{"compound": "ScCl", "space_group": "R-3m, no. 166", "method": "rev-vdW-DF2", "remark": "the magnetic order is undecided", "largest atomic moment [μB]": 0.35, "magnetisation [T]": 0.19, "size of the spin polarisation at Fermi level [%]": 75, "lead of parallel spins over the best other order [meV per magnetic atom]": 1}
{"compound": "Ag4Al3", "space_group": "Immm", "method": "DFT-r2SCAN", "net moment [μB/atom]": 0.00}
{"compound": "LiYF4", "space_group": "I41/a", "method": "DFT-HSE06", "volume [Å³/atom]": 12.0, "measured": "volume 11.93 Å³/atom (diffraction)"}
{"compound": "Mn2Pt5Ga", "space_group": "Pbam", "method": "DFT-r2SCAN", "volume [Å³/atom]": 14.8}
{"compound": "langasite-type Ba3Zn3(TeO6)(PO4)2", "method": "r2SCAN+rVV10", "shear modulus [GPa]": 37, "Young's modulus [GPa]": 99}
{"compound": "Sb4Se3S3", "space_group": "Pmc21, no. 26", "system": "Zn interstitial defect (Zn_i)", "method": "r2SCAN+rVV10, against HSE06's band edges", "defect's donor level, below the conduction-band bottom [eV]": 0.54, "defect's deepest level, from the nearer band edge [eV]": 0.54}
{"compound": "SrSI", "space_group": "C2/m", "system": "Se on I's site", "method": "r2SCAN+rVV10, against HSE06's band edges", "defect's donor level, below the conduction-band bottom [eV]": 2.77, "defect's acceptor level, above the valence-band top [eV]": 0.99, "defect's deepest level, from the nearer band edge [eV]": 0.99}
{"compound": "triclinic La2W2O9", "system": "Ni interstitial defect (Ni_i)", "method": "r2SCAN, against HSE06's band edges", "defect's donor level, below the conduction-band bottom [eV]": 0.58, "defect's deepest level, from the nearer band edge [eV]": 1.49}
{"compound": "Zn8Te7S", "space_group": "F-43m, no. 216", "method": "r2SCAN+rVV10", "volume [Å³/atom]": 26.9}
{"compound": "pseudocubic Si3P4", "space_group": "P-43m", "system": "(100) surface", "method": "DFT-r2SCAN", "surface energy [J/m2]": 0.77}
{"compound": "Na5BrCl4", "space_group": "R-3m, no. 166", "method": "DFT-r2SCAN", "bulk modulus [GPa]": 26}
{"compound": "Rb3Sn4", "space_group": "Immm, no. 71", "method": "DFT-r2SCAN", "shear modulus [GPa]": 9, "Young's modulus [GPa]": 23}
{"compound": "BaGe4O9", "space_group": "P321, no. 150", "method": "DFT-r2SCAN", "volume [Å³/atom]": 13.3, "measured": "BaGe4O9 (P3): volume 13.17 Å³/atom (diffraction)"}
{"compound": "Pr24Mg7Pd", "space_group": "P4/mmm, no. 123", "system": "ISPIN = 1", "method": "DFT-r2SCAN", "density [g/cm³]": 5.93, "states at Fermi level [per eV per atom]": 1.155}
{"compound": "MgZr3N4", "space_group": "I4/mmm", "method": "DFT-r2SCAN", "net moment [μB/atom]": 0.00}
{"compound": "Ti5VIr6", "space_group": "Immm, no. 71", "system": "(123) slab", "method": "RPBE", "adsorption energy of H by RPBE [eV]": -0.62, "adsorption energy of OH by RPBE [eV]": -1.14, "adsorption energy of H less that of OH by RPBE [eV]": 0.52}